Calculated properties

Ca2HfO4 (Pbam) | DFT-HSE06 | calculated smallest valence-to-conduction band separation at the same k-point 5.48 eV
Al1 Fe1 O6 Sc2 (R3, no. 146) | DFT-HSE06 | calculated smallest valence-to-conduction band separation at the same k-point 4.45 eV | density ρ 4.29 g/cm^3 | energy relative to the most stable decomposition products 69 meV/atom
Ge1 O3 Sr1 (P-1, no. 2) | HSEsol | calculated smallest valence-to-conduction band separation at the same k-point 5.50 eV | calculated band gap in the presence of spin-orbit coupling 5.40 eV | density ρ 4.36 g/cm^3 | energy relative to the most stable decomposition products 19 meV/atom [experiment: Ge1 O3 Sr1 (cubic perovskite, Pm-3m): smallest direct gap 3.5 eV, band gap 2.7 eV; Ge1 O3 Sr1 (triclinic, P-1): density 4.47 g/cm³ (direct density measurement)]
ordered Sn0.125Ge0.625Si0.25 (I-4, no. 82) | DFT-HSE06 | calculated smallest valence-to-conduction band separation at the same k-point 0.98 eV | calculated band gap in the presence of spin-orbit coupling 0.67 eV | density ρ 4.78 g/cm^3 | energy relative to the most stable decomposition products 37 meV/atom